Simulation summary

crystal & space group & system & method & result & measured \\
\hline
Mg3MnTe4 & P-4m2 & - & HSE06 & calculated E_gap 3.28 eV & - \\
Cd1 Mg4 Se5 & P3m1, No. 156 & Na_{Cd} defect & r²SCAN+rVV10, against HSE06's band edges & acceptor transition level relative to the valence band maximum 0.59 eV; ionization energy of the deepest defect level, measured from the nearer band edge 0.59 eV & - \\
Co3InSnS2 & R-3m & (01-15) surface, no spin & r²SCAN+rVV10 & E_surf 1.34 J/m2 & - \\
olivine-type lithium magnesium phosphate & - & - & a hybrid's calculation of manganese's light (HSE06 ΔSCF on r²SCAN+U's structure, scaled to measurement) & Eem(Mn²⁺) 1.919 eV & - \\
As1 In3 Se4 Zn1 & P1, No. 1 & - & G0W0 with spin-orbit coupling & calculated E_gap 1.80 eV & - \\
GeSi7O16 & P3121 & - & r2SCAN & ion-clamped dielectric constant (r²SCAN) 2.39 & - \\
F9 K2 Nb3 & C2/m, No. 12 & - & r2SCAN & ion-clamped dielectric constant (r²SCAN) 2.69 & - \\
C4 Ta1 Ti4 & I4/m, No. 87 & Co_{i} defect & r2SCAN & E_bind (single Co interstitial) -2.58 eV; volume change on inserting one Co atom 9.3 Å^3; net spin moment change of the simulation cell after inserting one cobalt atom 0.00 Bohr magnetons & - \\
Ti4N & Cmmm & dilute Ga solute & r2SCAN & enthalpy of dissolution per Ga atom 0.09 eV; enthalpy of dissolution per Ga atom at saturation 1.60 eV; ΔV per Ga atom -2.4 Å^3 & - \\
SrSc2Pt3 & Pnma & - & r2SCAN & magnetic moment 0.00 μ_B/atom & - \\
alpha-strontium cyanamide & - & - & r2SCAN & average volume per atom 16.7 Å^3/atom & SrCN2 (R-3m): volume = 17.12 Å³/atom (293 K, diffraction) \\
Cu1 P1 S3 & P4_2/mnm, No. 136 & - & r²SCAN+rVV10 & mass density 3.11 g/cm³; decomposition energy (negative if stable) -6 meV/atom; cohesive energy per atom 3.69 eV atom⁻¹ & - \\